Computed values

At the r2SCANh level, LaZrSbO6 (space group Pna2_1) (remark: without LO-TO splitting) shows a highest optical phonon frequency at Γ of 814 cm^-1.
According to r2SCAN+rVV10, Cs3HgI5 (space group Pbca) has a rigidity modulus of 5 GPa and a modulus of elasticity in tension of 13 GPa.
At the r2SCAN's bands fitted to HSE06's (with spin-orbit coupling) level, ordered CuIn0.5Al0.5SeS (space group P1) shows an electronic band gap used (HSE06 hybrid functional, spin-orbit effects included) of 1.75 eV.
At the r2SCAN level, the aluminum bismuth phosphide Al8BiP7 (space group F-43m) shows an aa component of the lattice thermal conductivity tensor at 300 K (BTE with r2SCAN force constants) of 33.14 W/(m K), a b-axis lattice thermal conductivity at 300 K from the Boltzmann transport equation with r2SCAN of 33.14 W/(m K), a lattice thermal conductivity along the c axis at 300 K (BTE, r2SCAN) of 33.14 W/(m K), a Λ50 at 300 K (phonon BTE, r2SCAN) of 96.9 nm, a direction-averaged phonon thermal conductivity of the isotopically pure crystal at 300 K from the Boltzmann transport equation with r2SCAN of 33.14 W/(m K) and a τ_4ph⁻¹/τ_tot⁻¹ for heat-carrying modes (r2SCAN-BTE, T = 300 K) of 6.9 %.
According to r2SCAN, a (110) slab of intermetallic Ti2MoAu (space group P4/mmm) has a surface energy per unit area of 2.04 J/m2.
At the r2SCAN level, a (010) slab of intermetallic Hf3Sn (space group Cmcm) shows a surface energy per unit area of 1.57 J/m2.
At the r2SCAN level, orthorhombic chromium(III) vanadate shows a D_calc of 4.03 g/cm^3, an energy above the lowest-energy combination of other phases of -4 meV/atom and a cohesive energy Ec of 5.74 eV per atom.
According to r2SCAN, K3Nb8O21 (space group P63/mcm) has a Λ50 at 300 K (phonon BTE, r2SCAN) of 12.0 nm and a τ_4ph⁻¹/τ_tot⁻¹ for heat-carrying modes (r2SCAN-BTE, T = 300 K) of 14.9 %.
At the r2SCAN level, a (110) slab of fluorite-type gold dialuminide shows a surface energy per unit area of 1.33 J/m2.
At the r2SCAN level, the calcium yttrium iridium germanide Ca2YIr4Ge4 (space group I-42m) shows a D_calc of 9.39 g/cm^3, an energy above the lowest-energy combination of other phases of 51 meV/atom, a cohesive energy Ec of 5.52 eV per atom and a total DOS at the Fermi energy of 0.28 per eV per atom.
At the r2SCAN level, lead metatantalate (PbTa2O6) (space group C2/c) shows an aa component of the lattice thermal conductivity tensor at 300 K (BTE with r2SCAN force constants) of 3.01 W/(m K), a b-axis lattice thermal conductivity at 300 K from the Boltzmann transport equation with r2SCAN of 4.37 W/(m K), a lattice thermal conductivity along the c axis at 300 K (BTE, r2SCAN) of 5.02 W/(m K), a Λ50 at 300 K (phonon BTE, r2SCAN) of 34.2 nm, a direction-averaged phonon thermal conductivity of the isotopically pure crystal at 300 K from the Boltzmann transport equation with r2SCAN of 4.15 W/(m K) and a τ_4ph⁻¹/τ_tot⁻¹ for heat-carrying modes (r2SCAN-BTE, T = 300 K) of 6.8 %.
At the r2SCAN+rVV10 level, the yttrium gallium sulfide Y3GaS6 (space group Cmc2_1) shows a compression modulus of 72 GPa.
According to r2SCAN, the lead lutetium oxide Pb2Lu2O7 (space group Fd-3m) has an aa component of the lattice thermal conductivity tensor at 300 K (BTE with r2SCAN force constants) of 2.72 W/(m K), a b-axis lattice thermal conductivity at 300 K from the Boltzmann transport equation with r2SCAN of 2.72 W/(m K), a lattice thermal conductivity along the c axis at 300 K (BTE, r2SCAN) of 2.72 W/(m K), a Λ50 at 300 K (phonon BTE, r2SCAN) of 35.4 nm, a direction-averaged phonon thermal conductivity of the isotopically pure crystal at 300 K from the Boltzmann transport equation with r2SCAN of 2.72 W/(m K) and a τ_4ph⁻¹/τ_tot⁻¹ for heat-carrying modes (r2SCAN-BTE, T = 300 K) of 10.1 %.
According to r2SCAN, Mg3Si9B36C (space group R3m) has a rigidity modulus of 128 GPa and a modulus of elasticity in tension of 306 GPa.
According to r2SCAN, intermetallic Sc2Mg2Ti (space group I4/mmm) has a total magnetic moment per atom of 0.00 μ_B/atom.
At the HSE06 level, potassium orthotungstate (K2WO4) (space group C2/m) shows a theoretical Eg (direct) of 6.48 eV.
At the r2SCAN level, B1 scandium monoantimonide shows a formation energy of -1.12 eV per atom. Experimentally, it has a formation enthalpy of -224 kJ/mol (298 K, direct synthesis calorimetry).
At the r2SCAN level, the nickel palladium germanide NiPdGe (space group P4/nmm) shows a product λ⟨ω²⟩ of EPC constant and mean square phonon frequency in r2SCAN, with any SOC correction of 35 meV² and a logarithmic average phonon frequency ω_log in r2SCAN, including any spin-orbit correction of 12.6 meV.
At the r2SCAN+U level, Cu2Mg(PO4)2 (space group P-1) shows a theoretical bandgap of 2.36 eV.
At the Boltzmann equation in r2SCAN level, the thallium copper hafnium sulfide Tl2Cu2HfS4 (space group C2/m) shows a ratio of coherence conductivity κc to total lattice thermal conductivity κL at 300 K (BTE with the r2SCAN functional) of 20.68 %, a highest-to-lowest directional ratio of lattice thermal conductivity κl at 300 K obtained by solving the BTE with r2SCAN force constants of 3.04, a r2SCAN BTE phonon thermal conductivity κph in the direction of poorest heat conduction at 300 K of 0.41 W/(m K), a mean relative phonon linewidth at 300 K (BTE, r2SCAN) of 5.79 % and an isotropic average of the lattice thermal conductivity tensor at 300 K (Boltzmann transport, r2SCAN meta-GGA) of 0.83 W/(m K).
At the r2SCAN+U level, wolframite-type nickel(II) molybdate shows a D_calc of 5.69 g/cm^3 and an energy above the lowest-energy combination of other phases of -65 meV/atom.
At the r2SCAN level, the (010) surface of Zn2TeS (space group Cm) shows a surface energy per unit area of 0.33 J/m2.
According to HSE06, rubidium polyphosphate (RbPO3) (space group P2_1/c) has a theoretical bandgap of 7.15 eV.
According to r2SCAN, Ba4OF6 (space group P4_2/nmc) has an aa component of the lattice thermal conductivity tensor at 300 K (BTE with r2SCAN force constants) of 4.31 W/(m K), a b-axis lattice thermal conductivity at 300 K from the Boltzmann transport equation with r2SCAN of 4.31 W/(m K), a lattice thermal conductivity along the c axis at 300 K (BTE, r2SCAN) of 3.71 W/(m K), a Λ50 at 300 K (phonon BTE, r2SCAN) of 53.7 nm, a direction-averaged phonon thermal conductivity of the isotopically pure crystal at 300 K from the Boltzmann transport equation with r2SCAN of 4.12 W/(m K) and a 4-phonon to total scattering rate ratio τ_4ph⁻¹/τ_tot⁻¹ for heat-carrying modes at 300 K (r2SCAN) of 5.87 %.